DFT results

Crystal & Symmetry & Case & Method & ΔE$_f$ [eV/atom] & expt. \\
\hline
cubic Cs$_2$LiYI$_6$ & #225 & - & r²SCAN+rVV10 & -1.67 & - \\
GdCo3B2 & P6/mmm & - & DFT (r2SCAN) & -0.35 & - \\
cubic CuI & #205 & - & r²SCAN+rVV10 & -0.10 & CuI (F-43m): formation enthalpy -67.8 kJ/mol (298.15 K) \\
ThMnRhP2 & P42/mmc & - & DFT (r2SCAN) & -1.07 & - \\
hexagonal CsGeF$_5$ & #176 & - & DFT (PBE) & -2.63 & - \\
tetragonal MnUOTe & #129 & - & r²SCAN+rVV10 & -1.73 & - \\
hexagonal BaNb$_2$(CN)$_6$ & #191 & - & DFT (r2SCAN) & 0.29 & - \\
orthorhombic RbBa$_2$Nb$_3$O$_{10}$ & #63 & - & DFT (r2SCAN) & -3.05 & - \\
tetragonal Be$_4$B & #129 & - & DFT (PBE) & -0.02 & formation enthalpy -18.8 kcal/mol (298 K) \\
orthorhombic Ca$_2$CrO$_3$ & #71 & - & DFT (r2SCAN) & -2.79 & - \\
orthorhombic CaPdSn$_2$ & #63 & - & DFT (PBE) & -0.66 & - \\
monoclinic LiMn$_3$O$_4$ & #12 & - & r²SCAN+U & -2.04 & - \\
orthorhombic Ti$_2$NbZnAl$_6$ & #65 & spin-restricted & DFT (r2SCAN) & -0.41 & - \\
L12 ErPt$_3$ & - & - & DFT (PBE) & -1.04 & formation enthalpy -370 kJ/mol (give or take 0.019, by direct synthesis calorimetry) \\
Ti4Ta7C7F2 & P3m1 & - & DFT (r2SCAN) & -1.20 & - \\
cubic CaCu$_3$Ti$_4$O$_{12}$ & #204 & - & r²SCAN+U & -2.59 & - \\
tetragonal MnSO$_4$ & #141 & - & r²SCAN+U & -1.80 & MnSO4 (Cmcm): formation enthalpy -254.6 kcal/mol (298 K, evaluated from literature data) \\
NaClO4 & C2221 & - & DFT (PBE) & -0.54 & NaClO4 (Cmcm): formation enthalpy -386 kJ/mol (298 K) \\
rutile ZnF$_2$ & - & - & DFT (PBE) & -2.29 & formation enthalpy -764.4 kJ/mol, or -2.641 eV/atom (298 K, fluorine bomb calorimetry) \\
monoclinic Sm(OH)F$_2$·H$_2$O & #8 & - & vdW-DF-cx & -2.31 & - \\
VCl3 & C2/c & - & r²SCAN+U+rVV10 & -1.46 & VCl3 (R-3): formation enthalpy -1.505 eV/atom (298 K) \\
cubic Fe$_6$InGaH$_2$ & #225 & - & DFT (r2SCAN) & 0.01 & - \\
hexagonal LaMgNi$_8$B$_2$ & #191 & - & DFT (r2SCAN) & -0.34 & - \\
orthorhombic CeOsSi$_2$ & #63 & - & DFT (PBE) & -0.62 & - \\
rhombohedral RbAsCl$_6$ & #166 & - & r²SCAN+rVV10 & -1.10 & - \\
tetragonal Pt$_5$AgAs & #123 & - & DFT (r2SCAN) & -0.11 & - \\
CsCa2InBr6 & R3 & - & r²SCAN+rVV10 & -1.94 & - \\
rhombohedral Sr$_2$BiAlO$_6$ & #148 & - & DFT (r2SCAN) & -2.48 & - \\
Y2H5Cl & R3m & - & r²SCAN+D4 & -0.99 & - \\
LiClO4 & P21/m & - & r²SCAN+rVV10 & -0.69 & LiClO4 (Pnma): formation enthalpy -381 kJ/mol (298.15 K) \\
Lu4O5F2 & R-3m & - & hybrid DFT (HSE06) & -3.77 & - \\
tetragonal ScCrSi & #129 & - & DFT (r2SCAN) & -0.59 & - \\